First-principles data

Within r²SCAN, LuBiO3 (space group R3c) is found to have an E_f of -2.5 eV/atom.
Within r²SCAN+rVV10, CsAuCl6 (space group R-3m) is found to have an E_f of -0.8 eV/atom.
Cs2NaLaI6 (space group P21/c) was studied in GGA-PBE, where its total magnetic moment per atom equals 0.0 μ_B/atom.
BaSrHf2N4 (space group #99) was studied in r²SCAN+rVV10, where its total magnetic moment per atom equals 0.0 μ_B/atom.
SrTiN2 (space group #166) was studied in r²SCAN, where its volume equals 13 A^3/atom.
Within r²SCAN, LiCaC2N (space group Cm) is found to have a computed E_g of 2.4 eV.
Within GGA-PBE, TaPt (space group Cmcm) is found to have a total magnetic moment per atom of 0.0 μ_B/atom.
Within r²SCAN, W7Al2 (space group I4/mmm) (no spin) is found to have an E_f of 0.1 eV/atom.
Ac3BiO6 (space group P3m1) was studied in r²SCAN, where its E_f equals -3.0 eV/atom.
Within r²SCAN+U, Sr2Fe3O4Cl2 (space group #139) is found to have a volume of 19 A^3/atom.
Within r²SCAN+rVV10, NpSe3 (space group #223) (remark: the magnetic order is undecided) is found to have a maximum on-site magnetic moment of 3.11 μ_B, a J_s of 0.42 T, a spin polarization ratio at the Fermi energy (absolute value) of 38 % and an E(lowest non-FM order) − E(FM) of 2 meV per magnetic atom.
AlB4O6N (space group F-43m) was studied in GGA-PBE, where its total magnetic moment per atom equals 0.0 μ_B/atom.
Within r²SCAN+rVV10, YMn2PO (space group #63) is found to have a total magnetic moment per atom of 0.1 μ_B/atom.
NaYTc2O6 (space group #26) was studied in r²SCAN, an upper bound, where its potential well depth ΔE of the polar state equals 37.5 meV per atom and its polarisation reversal barrier equals 37.5 meV per atom.
rhombohedral Ba2BiSbO6 was studied in DD-r²SCANH with spin-orbit coupling, where its computed E_g equals 3.3 eV.
Within r²SCAN+rVV10, HgCdTe2 (space group #160) is found to have a bulk modulus K of 43 GPa.
RbBiHf2O6 (space group #99) was studied in HSEsol, where its computed direct band gap equals 4.77 eV, its ρ equals 8.79 g/cm^3 and its energy relative to competing phases equals 40 meV per atom.
MnTcBr6 (space group #148) (double counting: fixed, kelvin: 600) was studied in PBEsol+DMFT at 600 K with a fixed double counting, paramagnetic, where its largest long-lived local moment of the paramagnet along a single axis from dynamical mean-field theory equals 4.6 μ_B and its largest unscreened (instantaneous) local moment along one axis within DMFT equals 4.66 μ_B.
Hf2TeBr6 (space group #12) was studied in HSE, where its computed E_g equals 2.3 eV.
Within r²SCAN, ScAgGe (space group #189) is found to have a bulk modulus K of 103 GPa.
As2O3 (space group #5) was studied in r²SCAN+D4, where its ρ equals 3.90 g/cm^3. As measured, As2O3 (arsenolite, Fd-3m) has a density of 3.87 g/cm³ (298 K, X-ray density).
Within r²SCAN, honeycomb layered Na3Co2SbO6 is found to have a maximum on-site magnetic moment of 2.58 μ_B and an E(lowest non-FM order) − E(FM) of -249 meV per magnetic atom. As measured, it has an ordered moment of 1.79 μB (for Co, 1.5 K, neutron powder diffraction).
Li2Ni2TiO5 (space group #8) was studied in r²SCAN+U, where its total magnetic moment per atom equals 0.0 μ_B/atom.
AsO2 (space group #62) was studied in r²SCANh, where its computed E_g equals 5.5 eV.
NiFe4Ti3O12 (space group #1) was studied in r²SCAN+U, where its volume equals 10 A^3/atom.
Mn5P2Te2 (space group #164) was studied in HSE, where its total magnetic moment per atom equals 0.0 μ_B/atom.
K3MnAs2 (space group #72) was studied in r²SCAN, where its volume equals 32 A^3/atom.
I2O5 (space group #2) was studied in r²SCAN+D3, where its E_f equals -0.2 eV/atom. In the lab, I2O5 (P21/c) shows a formation enthalpy of -158.1 kJ/mol, or -0.2341 eV/atom (298 K).
CsCuF4 (space group #140) was studied in HSE, where its computed direct band gap equals 4.16 eV.
Within HSE, Li3AlP2 (space group #72) is found to have a computed direct band gap of 2.42 eV and a ρ of 1.85 g/cm^3. Measurements on Li3AlP2 (orthorhombic) find a density of 1.9 g/cm³. Measurements on Li3AlP2 (orthorhombic, Cmce) find a band gap of 2.75 eV (approximate value).
Cr3GaN (space group #115) was studied in r²SCAN, where its E_f equals -0.4 eV/atom.
Within r²SCAN, AlB2-type CaSi2 is found to have a ρ of 2.62 g/cm^3, an energy relative to competing phases of 94 meV per atom, a cohesive energy per atom of 4.14 eV/atom and a total DOS at the Fermi energy of 0.51 per eV per atom. As measured, CaSi2 (R-3m) has a density of 2.5 g/cm³ (298 K).